First-principles data

Sr₃Ca₃As₄P₂ in P6̄2m, #189 | r2SCAN | average volume per atom: 27.9 A^3/atom
MnNiAl in P4/nmm, #129 | HSE06 (remark: without LO-TO splitting) | highest optical phonon frequency at Γ: 358 cm-1
CaO, (111) biaxial strain, ε = +1.6% | HSE06 | calculated direct band gap: 5.637 eV; vs measured: unstrained CaO (NaCl structure, Fm-3m): smallest direct gap = 6.88 eV (2 K, at X)
In3N2P in P3m1, +2% uniaxial strain along [11-20] | PBEsol | density of states within about 0.4 eV of the Fermi energy: 0.075 states/eV per atom | strain energy: 2.496 meV atom⁻¹ | stress along the uniaxial loading direction (positive for tension): 2.124 GPa
In2Al2As3Bi in Pmm2 | LDA (remark: doubtful: it includes the strain energy of another functional's geometry) | heat of formation: -0.19 eV/atom
NbRhCu₄ in F4̄3m, #216, under 6 GPa pressure | PBEsol (remark: without LO-TO splitting) | highest optical phonon frequency at Γ: 416 cm-1
KZrTe2 in R3m | HSE06 | average volume per atom: 31.2 A^3/atom
marcasite FeTe₂ | mBEEF | average volume per atom: 20.5 A^3/atom; vs measured: volume = 21.44 Å³/atom (diffraction)
ordered Hf₀.₅Zr₁.₅NiGa₃ in R3m, #160 | PBEsol | heat of formation: -0.59 eV/atom
B₂PAs in I4̄2d, #122, uniaxially strained by -4.5% along [110], zero transverse strain | r2SCAN | average distance from each atom to its closest neighbor: 1.946 Å | shortest center-to-vertex distance in the B coordination polyhedron: 1.922 Å | longest B–neighbour distance in the first coordination sphere: 2.056 Å
Mg5InAl in P4/mmm | PBEsol | bulk modulus K: 40 GPa
Ir8PdPt in P4/m | AM05 | average volume per atom: 14.1 A^3/atom
BaCaS2 in R-3m, +1.6% biaxial strain in the (0001) plane | HSE06 | calculated direct band gap: 3.560 eV | strain energy: 3.877 meV atom⁻¹ | mean in-plane stress (negative in compression): 1.374 GPa
YV₂Ga₂ in I4/mmm, #139, under 20 GPa pressure | GAM | average volume per atom: 15.4 A^3/atom
HfSSe in P3m1, #156 | HSE06+D3(BJ) | calculated direct band gap: 1.769 eV
Ta₅Pt in P2/m, #10 | r2SCAN | density of states within about 0.4 eV of the Fermi energy: 0.787 states/eV per atom
AlB₅N₆ in P3m1, #156 | PBEsol | average volume per atom: 6.6 A^3/atom
ordered Na₀.₅Li₁.₅S in P4̄m2, #115 | PBEsol | calculated E_gap: 3.35 eV
SrHOBr in P63mc | HSE06 | frequency of the lowest Γ-point optical mode (negative values denote imaginary frequencies): 35.05 cm-1
ordered Ta₁.₅Nb₀.₅MoC₃ in P3m1, #156 | PBEsol | elastic modulus C33: 563.2 GPa | elastic modulus C44: 262.8 GPa | Voigt-Reuss-Hill Poisson ratio ν_VRH: 0.244 | polycrystalline P-wave velocity: 7.333 km s⁻¹ | polycrystalline transverse sound velocity: 4.265 km s⁻¹ | elastic-constant Debye temperature T_D: 639.5 K
Si-III, (001) biaxial strain, ε = -2% | PET-OMat-S (machine-learned potential) (remark: metallic, and in good metals electrons carry most of the heat; the lattice part leaves out scattering by electrons, so may be too high) | lattice thermal conductivity (κ_xx + κ_yy + κ_zz)/3 at 300 K: 22.73 W m⁻¹ K⁻¹ | mean κ_lat of the monoisotopic crystal at T = 300 K: 23.21 W m⁻¹ K⁻¹; vs measured: unstrained Si (Ia-3): thermal conductivity = 20 W/(m K) (polycrystal, 300 K, measured total)
RhCu₂Al₄ in I4/mmm, #139 | MACE-MPA-0 (machine-learned potential) | average volume per atom: 14.8 A^3/atom
V₈Rh in I4/mmm, #139, uniaxial strain ∥ [001]: +1.2% | PBEsol | average volume per atom: 13.0 A^3/atom
Al₃PAs₂ in P3m1, #156, uniaxial strain ∥ [11̄00]: +1% | PBEsol | strain energy: 0.742 meV atom⁻¹ | stress along the uniaxial loading direction (positive for tension): 1.104 GPa
SrPdPt₂O₆ in Cmmm, #65 | PBEsol+DMFT | long-time d-shell moment in the paramagnet (maximum over sites): 0.026 Bohr magnetons | largest instantaneous d-shell moment m_inst: 0.847 Bohr magnetons
Mg₂NbPd₃ in P4/mmm, #123, (100) biaxial strain, ε = -1% | HSE06 (remark: without LO-TO splitting) | highest optical phonon frequency at Γ: 302 cm-1
AuSn in P2/m, #10 | PBEsol | density of states within about 0.4 eV of the Fermi energy: 0.401 states/eV per atom
HfMoSi2C4 in P3m1, +2% biaxial strain in the (0001) plane, other dimensions held | HSE06 (remark: doubtful: the average over energy may be far from the value at the Fermi level itself, and can even change the other way) | density of states within about 0.2 eV of the Fermi energy: 0.256 states/eV per atom
Sc₃ZnIn₂ in P4/mmm, #123 | LDA | density of states within about 0.4 eV of the Fermi energy: 0.715 states/eV per atom
Cs₂Pt₃Se₄ in Fmmm, #69 | BEEF-vdW | calculated E_gap: 1.29 eV
ordered In₂.₅Ga₀.₅S₄ in I4̄, #82, under 6 GPa pressure | r2SCAN | lattice parameter along the a axis: 8.582 Å | lattice constant c: 7.593 Å | volumetric mass density: 5.346 g/cm^3 | average distance from each atom to its closest neighbor: 2.512 Å | shortest center-to-vertex distance in the In coordination polyhedron: 2.529 Å | longest In–neighbour distance in the first coordination sphere: 2.804 Å
ordered In₀.₈Al₀.₂P₀.₈As₀.₂ in Imm2, #44, (010) biaxial strain, ε = +1.5% | PET-OMAD-S (machine-learned potential) | frequency of the lowest Γ-point optical mode (negative values denote imaginary frequencies): 49.87 cm-1